Computed values

1. trigonal SnTiS3Se (P3m1), neutral Se antisite on the S site (site 1 of 6), 36 atoms/cell: HSE06 theoretical widest gap near the Fermi level 0.472 eV, theoretical gap between filled and empty levels 0.472 eV
2. (010)-oriented orthorhombic Al2GaP3 surface (Imm2), d_slab = 5.8 Å: PBE+D3(BJ) (remark: doubtful: it includes the strain energy of another functional's geometry) surface energy 1.2 J/m²
3. rhombohedral PtTe (R-3m), two-dimensional crystal, layer count 3: PBE+D3(BJ) cleavage energy 1.0 J/m²
4. (110)-oriented tetragonal AuPd surface (P4/nmm), d_slab = 6.1 Å: r²SCAN density of states within about 0.2 eV of the Fermi level 0.977 states/eV per atom
5. ordered Zr0.25Ti0.75Se2, two-dimensional crystal: PBEsol mean distance to the nearest neighbour 2.554 Å, height between the outermost atoms 3.135 Å, lattice constant a 7.088 Å, mean distance from Ti to its 6 nearest neighbours 2.546 Å, mean distance from Zr to its 6 nearest neighbours 2.640 Å
6. Li5Al4 (C2/m), Pb substituting for Al (next to 3 Al and 11 Li), 1 in 32: LDA (remark: doubtful: it includes the strain energy of another functional's geometry) substitution energy -0.1 eV
7. rutile GeO2 (P42/mnm): r²SCAN volume 9 Å³ per atom [experiment: volume 9.23 Å³/atom (diffraction)]
8. orthorhombic In2ZnTe2Se2 (Fmm2): r²SCAN mean distance from Te to its 3 nearest neighbours 2.748 Å
9. L12 Fe3Pt (Pm-3m), (111) surface, 8.5 Å film: PBE (remark: doubtful) spin polarisation near the Fermi level -68.25 %
10. monoclinic SnHfSe2Te2 (Pm): rev-vdW-DF2 volume 29 Å³ per atom
11. YScInN3 (P3m1), (11-20) surface, 8.3 Å film: PBEsol mean distance to the nearest neighbour 2.178 Å, distance between the film's outermost nuclei 6.790 Å, shortest distance between two atoms 2.043 Å
12. (010)-oriented orthorhombic Zn2CdMgO4 surface (Amm2), d_slab = 11.8 Å: CHGNet 0.3.0 (machine-learned potential) surface energy 1.7 J/m²
13. cubic NiSi2 (Fm-3m), Ru-on-Ni substitution, on 1 of 8 sublattice sites: PBE substitution energy -0.2 eV
14. ε-FeSi-type NiSi: PBE (remark: doubtful: it includes the strain energy of another functional's geometry) energy of formation -0.4 eV per atom [experiment: NiSi (Pnma): formation enthalpy -83.9 kJ/mol (298 K)]
15. (110)-oriented tetragonal ordered Rb0.5Na0.5F surface (P4/mmm), d_slab = 13.2 Å: HSE06@PBE ionization potential 7.3 eV
16. BiGaSb6Se4Te8, two-dimensional crystal: PBE (remark: doubtful: it includes the strain energy of another functional's geometry) energy of formation -0.2 eV per atom
17. monoclinic Ti5HfN6 (C2/m): PBEsol energy of formation -1.9 eV per atom
18. (010)-oriented orthorhombic SnSi2Ge3 surface (Imm2), H-passivated thin film, t = 18.2 Å: PBEsol ionization potential 4.1 eV
19. TiO (P-62m), Pb substituting for Ti (6-fold site), 11.1% Pb: r²SCAN+SOC density of states within about 0.4 eV of the Fermi level 0.205 states/eV per atom
20. (11-20)-oriented trigonal Li2FCl surface (P3m1), d_slab = 7.1 Å: r²SCAN0+D4 ionization potential 8.9 eV
21. C54-TiSi2, neutral Si antisite on the Ti site, biaxially strained by -3% in the (010) plane, supercell of 36 atoms, silicon-rich: SevenNet-l3i5 (machine-learned potential) defect formation energy 1.4 eV
22. rhombohedral InCuSTe (R3m), Cd-on-Cu substitution, on 1 of 7 sublattice sites: PBEsol substitution energy -0.1 eV
23. tetragonal Co2LaGe2 (I4/mmm): revPBE volume 18 Å³ per atom
24. CuPt-type GaAs0.5Sb0.5: LDA (remark: doubtful) density of states within about 0.2 eV of the Fermi level 0.032 states/eV per atom